DFT results

brookite (TiO2) (-1.6% uniaxial deformation along [001]) was studied in DFT-LDA, where its theoretical band gap equals 2.2 eV. When unstrained TiO2 (brookite, Pbca) is measured, the band gap is 3.3 eV (approximate value).
Within r2SCAN meta-GGA, Ba2Ag2SeTeF2 in #99 (biaxially strained by +3% in the (100) plane) is found to have an E_strained − E_unstrained of 11.42 meV/atom and an average in-plane stress (tensile positive) of 2.467 GPa.
Within DFT-LDA, Mg2CoAg in #123 is found to have a density of states N(E) averaged over approximately EF ± 0.2 eV of 0.614 states/eV per atom and a mean Fermi velocity ⟨vF⟩ of 3.960 10⁵ m/s.
Ni2AuGa in P4/mmm was studied in PBEsol+DMFT, where its largest persistent d-electron local moment in the paramagnet equals 0.087 Bohr magnetons, its largest instantaneous d-shell moment m_inst equals 0.988 Bohr magnetons and its quasiparticle mass enhancement equals 1.481.
Within r2SCAN+rVV10, LuTiNO2 in I212121 is found to have an average volume per atom of 11 Å³/atom.
GeAl2O4 in #40 was studied in HSE06 hybrid DFT, where its theoretical band gap equals 5.3 eV.
Cr2In in I4/mmm was studied in PET-OMat-S (machine-learned potential) (remark: without LO-TO splitting), where its highest optical phonon frequency at Γ equals 280 cm⁻¹.
YTl2InCl6 in #146 was studied in PET-OMat-S (machine-learned potential), where its average volume per atom equals 35 Å³/atom.
Within HSE06 hybrid DFT, Fe3Zn in Pm-3m is found to have a total magnetic moment per atom of 2.2 μB/atom.
CaIn2PbBr6 in #146 was studied in r2SCAN meta-GGA, where its unit-cell parameter a equals 8.029 Å, its unit-cell edge length c equals 19.86 Å, its mass per unit volume equals 4.298 g/cm^3, its mean nearest-neighbour distance equals 2.987 Å, its shortest Pb–neighbor distance in the first coordination shell equals 3.012 Å and its longest Pb bond length in the first coordination shell equals 3.039 Å.
Within SevenNet-l3i5 (machine-learned potential), η-AuSn4 in #68 (biaxially strained by -0.8% in the (010) plane) is found to have an average volume per atom of 26 Å³/atom. When unstrained AuSn4 (Aea2) is measured, the volume is 24.84 Å³/atom (diffraction).
TaNb2W3C3 in #156 was studied in AM05, where its theoretical band gap equals 0.0 eV.